Cs3Tl2Cl9 (R-3c): theory against experiment

Volume: calculated: r2SCAN+rVV10 30.34 Å³/atom | experiment: 30.91 Å³/atom (diffraction); 30.89 Å³/atom (diffraction)